Computed values

compound & symmetry & system & functional & cell volume per atom [Å³ per atom] & expt. \\
\hline
HfZr2TiSi4 & Pm, no. 6 & (100) biaxial strain, ε = +1.6% & PBEsol & 17 & - \\
WC-type MoN & P-6m2 & +1.6% biaxial strain in the (0001) plane & PBEsol & 10 & unstrained MoN (P63mc): volume = 10.01 Å³/atom (diffraction) \\
Pb4SnSe5 & I4/mmm, no. 139 & (001) biaxial strain, ε = -2% & PET-OMAD-S (machine-learned potential) & 27 & - \\
YInO3 & R32 & - & PBEsol & 14 & YInO3 (P63cm): volume = 13.86 Å³/atom (diffraction) \\
layered LiTiS2 & P-3m1, no. 164 & - & PBEsol & 15 & volume = 16.03 Å³/atom (diffraction) \\
rock-salt TaC & Fm-3m, no. 225 & - & PBE & 11 & volume = 11.04 Å³/atom (diffraction) \\
In4Al3P3As4 & R3m & +0.5% biaxial strain in the (0001) plane & PBEsol & 25 & - \\
L12 Ni3Pt & Pm-3m, no. 221 & - & TPSS & 12 & - \\
Hf3V2Se8Te2 & P3m1, no. 156 & - & PBE+D3(BJ) & 23 & - \\
ordered In0.8Ga0.2Sb & Imm2, no. 44 & uniaxially strained by -2.4% along [001] & r2SCAN & 34 & - \\
AuCu2 & I4/mmm, no. 139 & uniaxially strained by +0.5% along [110] & EAM (force field) & 13 & - \\
Cd4Ca4As3PCl4 & P-6m2, no. 187 & (0001) biaxial strain, ε = -0.5% & PBE & 29 & - \\
Hf2SnTiO8 & I-42m, no. 121 & - & r2SCAN & 11 & - \\
WVS2Se2 & P-6m2 & - & PBE+D3(BJ) & 18 & - \\
K2AgMnF6 & Fm-3m & - & MACE-MPA-0 (machine-learned potential) & 17 & - \\
ordered W0.5Mo0.5S2 & Pm, no. 6 & (001) biaxial strain, ε = -0.5% & PET-OMAD-S+D3(BJ) (machine-learned potential) & 16 & - \\
TiSiO4 & C2 & - & SevenNet-l3i5 (machine-learned potential) & 19 & - \\
L21 VCo2Al & - & - & PBEsol & 11 & - \\
ordered Sc0.75In0.25N & R-3m, no. 166 & (0001) biaxial strain, ε = -3% & PET-OMAD-S+D3(BJ) (machine-learned potential) & 11 & - \\
GaAl3N4 & P3m1 & -0.8% uniaxial strain along [0001] & r2SCAN & 11 & - \\
LiAsCr4O8 & I-4m2, no. 119 & - & PBEsol & 10 & - \\
Pb2ZrTiO6 & P4mm, no. 99 & uniaxially strained by +1% along [100] & MACE-MPA-0 (machine-learned potential) & 14 & - \\
GeSi5 & C2/m, no. 12 & (100) biaxial strain, ε = +1.2% & GFN1-xTB (tight binding) & 23 & - \\
BaCaAsI & Pmm2 & - & PET-OMat-S (machine-learned potential) & 49 & - \\